{"compound": "La2Y6AgAu3", "space_group": "I4mm", "method": "MACE-MPA-0 (machine-learned potential)", "cell volume per atom [Å³/atom]": 27}
{"compound": "TiNbMnRu", "space_group": "P4mm", "method": "r2SCAN meta-GGA", "cell volume per atom [Å³/atom]": 14}
{"compound": "rock salt SrTe", "space_group": "Fm-3m", "method": "DFT (PBEsol)", "cell volume per atom [Å³/atom]": 36}
{"compound": "HfTiZrNi4Si4", "space_group": "Imm2", "method": "DFT (PBEsol)", "cell volume per atom [Å³/atom]": 13}
{"compound": "CoAuSn4", "space_group": "P4/mmm", "method": "DFT (PBEsol)", "cell volume per atom [Å³/atom]": 22}
{"compound": "W4Pt4AgAu3", "space_group": "I4mm", "method": "DFT (PBEsol)", "cell volume per atom [Å³/atom]": 16}
{"compound": "Ti2Nb5Pd", "space_group": "I4/mmm", "method": "DFT (PBEsol)", "cell volume per atom [Å³/atom]": 17}
{"compound": "NbW2CrN2", "space_group": "P4mm", "method": "SevenNet-0 (machine-learned potential)", "cell volume per atom [Å³/atom]": 12}
{"compound": "Cs2Na2LiBr5", "space_group": "C2/m", "method": "PET-OMat-S+D3(BJ) (machine-learned potential)", "cell volume per atom [Å³/atom]": 33}
{"compound": "RhPdZnGa", "space_group": "P4mm", "method": "DFT (PBEsol)", "cell volume per atom [Å³/atom]": 14}
{"compound": "Ba3Si2GeO9", "space_group": "R-3m", "method": "DFT (PBEsol)", "cell volume per atom [Å³/atom]": 12}
{"compound": "MgY4Te5", "space_group": "I4/m", "method": "r2SCAN meta-GGA", "cell volume per atom [Å³/atom]": 29}
{"compound": "CuCoS2", "space_group": "R-3m", "method": "r2SCAN meta-GGA", "cell volume per atom [Å³/atom]": 16}
{"compound": "VCuAu", "space_group": "Ama2", "method": "DFT (PBEsol)", "cell volume per atom [Å³/atom]": 14}
{"compound": "HfSnS4", "space_group": "Imma", "method": "PET-MAD-S 1.6+D3(BJ) (machine-learned potential)", "cell volume per atom [Å³/atom]": 23}
{"compound": "K2NaPb2Cl8", "space_group": "P-1", "method": "DFT (PBEsol)", "remark": "doubtful: it relaxed to a cell whose proportions differ from the given one's by over 8%", "cell volume per atom [Å³/atom]": 36}
{"compound": "Fe2Co2Ni", "space_group": "R3m", "method": "EAM (force field)", "cell volume per atom [Å³/atom]": 11}
{"compound": "GeO2", "space_group": "Pna2_1", "method": "r2SCAN+rVV10", "cell volume per atom [Å³/atom]": 15, "lab value": "GeO2 (P42/mnm): volume 9.22 Å³/atom (diffraction)"}
{"compound": "La8P4S3", "space_group": "C2/m", "method": "HSEsol", "cell volume per atom [Å³/atom]": 27}
{"compound": "Sr2NiRu3Ge4", "space_group": "C222", "method": "MACE-MPA-0 (machine-learned potential)", "cell volume per atom [Å³/atom]": 20}
{"compound": "TaRhCu4", "space_group": "F-43m", "method": "DFT (PBEsol)", "cell volume per atom [Å³/atom]": 12}
{"compound": "InGaAlP3", "space_group": "Cmc2_1", "method": "DFT (PBEsol)", "cell volume per atom [Å³/atom]": 22}
{"compound": "YScAu2Ga2", "space_group": "P-3m1", "method": "r2SCAN+SOC", "cell volume per atom [Å³/atom]": 19}
{"compound": "Ba2CaB2Se2S4", "space_group": "P-1", "method": "r2SCAN meta-GGA", "cell volume per atom [Å³/atom]": 25}